Simulation summary

Compound; Symmetry; Case; Functional; Remark; Volume [Å³/atom]; experimental value
L12 Pt3Ti; Pm-3m, No. 221; +2.4% biaxial strain in the (001) plane; r2SCAN meta-GGA; -; 15.4; unstrained Pt3Ti (Pm-3m): volume 14.80 Å³/atom (diffraction)
W2ZrHfP4; Pmm2, No. 25; -; CHGNet 0.3.0 (machine-learned potential); -; 16.3; -
WAlN2; P3m1; -; DFT (PBE); -; 11.3; -
SnLiSb; Cmc21, No. 36; -; PET-OMAD-S (machine-learned potential); -; 24.3; -
ZnCdSSe; Pmm2, No. 25; +1.6% uniaxial strain along [001]; PET-MAD-S 1.6 (machine-learned potential); -; 24.0; -
cubic barium lead oxide; -; -; SevenNet-0 (machine-learned potential); -; 16.6; BaPbO3 (C2/m): volume 15.47 Å³/atom (diffraction)
C3Si5; Cm, No. 8; -; PET-MAD-S 1.6 (machine-learned potential); -; 12.3; -
zinc-blende lead monotelluride; -; -; r2SCAN+rVV10; -; 47.4; PbTe (Fm-3m): volume 33.73 Å³/atom (diffraction)
Zn2GaInNi4; Pmmm, No. 47; -; DFT (PBE); -; 13.2; -
tetragonal perovskite lead(II) titanate; -; -; DFT (PBEsol); doubtful: it relaxed to a cell whose proportions differ from the given one's by over 8%; 12.7; volume 12.68 Å³/atom (298 K, diffraction)
AlScYN3; Amm2, No. 38; -; MACE-MPA-0 (machine-learned potential); -; 12.2; -
ordered CdS0.5Se0.5; R3m, No. 160; +1% biaxial strain in the (0001) plane; DFT (PBEsol); -; 26.8; -
PtCu5Al2; R-3m; -; EAM (force field); -; 12.9; -
In2B2P3As; Pmm2, No. 25; +0.75% biaxial strain in the (100) plane; DFT (PBEsol); -; 18.3; -
ScIn3O6; R3, No. 146; -; MACE-MPA-0+D3(BJ) (machine-learned potential); -; 12.7; -
rock-salt titanium(III) nitride; Fm-3m, No. 225; +1.5% uniaxial strain along [111]; MEAM (force field); -; 9.6; unstrained TiN (Fm-3m): volume 9.49 Å³/atom (diffraction)
NiCo3Si8; R-3m, No. 166; -; DFT-LDA; -; 12.3; -
ordered Zr0.5Ti0.5O2; R-3m, No. 166; at 3 GPa; DFT (PBEsol); -; 9.9; -
ordered Sn0.5Ge0.5O2; P321, No. 150; -; MACE-MPA-0 (machine-learned potential); -; 21.2; -
PtW; Pmma, No. 51; -1% biaxial strain in the (100) plane; EAM (force field); -; 16.6; -
MoGeC2; P3m1, No. 156; -; DFT (PBEsol); -; 12.3; -
ordered InSe0.5S0.5; P3m1, No. 156; P3m1 order with 33% unlike pairs; r2SCAN+D3(BJ)-ATM; -; 28.2; -
PdTe2 (palladium ditelluride); P-3m1, No. 164; -; r2SCAN+rVV10; -; 24.6; volume 23.90 Å³/atom (113 K, diffraction)
AlGaCu2O4; P2/m, No. 10; at 7.5 GPa; PBE+D3; -; 10.2; -